## filled skutterudite EuRu₄Sb₁₂
HSE06+D3 results
lattice constant a: 9.146 Å
expt.: a = 9.282 Å (filled skutterudite)

## Th3P4-type La₃S₄
r²SCAN results
lattice constant a: 8.757 Å
expt.: a = 8.73 Å

## B1 SrSe
vdW-DF3-opt2 results
lattice constant a: 6.228 Å
expt.: a = 6.236 Å (powder, X-ray diffraction)

## cubic ZrN
r²SCAN+rVV10 results
lattice constant a: 4.577 Å
expt.: a = 4.577 Å (fcc)

## rock-salt BaSe [Fm-3m]
GGA-PBE results
lattice constant a: 6.658 Å
expt.: a = 6.62 Å (rock-salt)

## Cs2HgSn3Se8 [P212121]
LAK results
lattice constant a: 8.166 Å
b lattice parameter: 13.114 Å
unit cell dimension c: 19.046 Å
expt.: a = 7.92, b = 12.666, c = 18.538 Å (293 K, diffraction, on the paper's own axes)

## tetragonal Cd₃P₂
revPBE+D3 results
lattice constant a: 8.710 Å
unit cell dimension c: 12.128 Å
expt.: a = 8.77 Å (tP40)

## γ-Ag₂WO₄
r²SCAN+rVV10 results
lattice constant a: 9.286 Å
expt.: a = 9.335 Å (powder X-ray diffraction)

## tetragonal PbTiO3 [P4mm]
vdW-DF-cx results
lattice constant a: 3.895 Å
unit cell dimension c: 4.119 Å
expt.: a = 3.899, c = 4.153 Å (tetragonal perovskite, 298 K)

## Cr3Si-type Mo₃Si
LAK results
lattice constant a: 4.933 Å
expt.: a = 4.89 Å

## skutterudite CeRu₄Sb₁₂
GGA-PBE results
lattice constant a: 9.374 Å
expt.: a = 9.272 Å

## Cu1 Gd2 O4 [I4/mmm]
r²SCAN0 results
lattice constant a: 3.874 Å
unit cell dimension c: 11.808 Å
expt.: a = 3.892, c = 11.878 Å (295 K, X-ray diffraction)

## double perovskite Sr₂CaWO₆ [P2₁/c]
rVV10 results
lattice constant a: 5.804 Å
b lattice parameter: 5.928 Å
unit cell dimension c: 10.101 Å
lattice angle β: 125.17 degrees
expt.: a = 5.77, b = 5.854 Å (powder X-ray diffraction, on the paper's own axes)

## Ba1 O9 Si3 Ti1 [P6̄c2]
AM05 results
lattice constant a: 6.654 Å
unit cell dimension c: 9.835 Å
expt.: a = 6.64, c = 9.795 Å (benitoite)

## CrBr3 [R-3]
PBE+U results
lattice constant a: 6.496 Å
unit cell dimension c: 21.336 Å
expt.: a = 6.302, c = 18.332 Å (rhombohedral BiI3 type, 300 K, hexagonal setting, powder diffraction)

## half-Heusler MnPtSn
B3LYP results
lattice constant a: 6.343 Å
expt.: a = 6.25 Å (cubic half-Heusler, 300 K, powder XRD)

## zircon-type DyVO₄
revPBE results
lattice constant a: 7.252 Å
unit cell dimension c: 6.342 Å
expt.: a = 7.143, c = 6.313 Å (zircon)

## Ag1 Se2 Tl1 [P3̄1m]
OFR2 results
lattice constant a: 10.192 Å
unit cell dimension c: 7.335 Å
expt.: a = 9.7, c = 8.25 Å (diffraction)

## brownmillerite-type Ca₂Fe₂O₅
optB86b-vdW results
lattice constant a: 5.426 Å
b lattice parameter: 14.693 Å
unit cell dimension c: 5.538 Å
expt.: a = 5.429, b = 14.771, c = 5.559 Å (diffraction, on the paper's own axes)

## Lu1 Pr1 Se3 [Cmcm]
r²SCAN0 results
lattice constant a: 4.037 Å
b lattice parameter: 13.119 Å
unit cell dimension c: 9.943 Å
expt.: a = 4.005, b = 12.996, c = 9.865 Å (193 K, diffraction, on the paper's own axes)

## B2 C1 Lu1 Ni2 [I4/mmm]
r²SCAN0 results
lattice constant a: 3.452 Å
unit cell dimension c: 10.338 Å
expt.: a = 3.464, c = 10.631 Å (diffraction)

## Ag1 Cs2 S4 V1 [Fddd]
revPBE+D3 results
lattice constant a: 5.784 Å
b lattice parameter: 14.064 Å
unit cell dimension c: 24.065 Å
expt.: a = 5.846, b = 13.943, c = 24.241 Å (on the paper's own axes)

## Cr2 O12 S3 [R3̄]
PBE+D3 results
remark: D3 may have made this false
lattice constant a: 8.239 Å
unit cell dimension c: 22.275 Å
expt.: a = 8.132, c = 21.943 Å (hexagonal)

## B1 Co1 [Pnma]
BLYP results
lattice constant a: 5.311 Å
b lattice parameter: 3.080 Å
unit cell dimension c: 3.934 Å
expt.: a = 5.25, b = 3.042, c = 3.956 Å (powder X-ray diffraction, on the paper's own axes)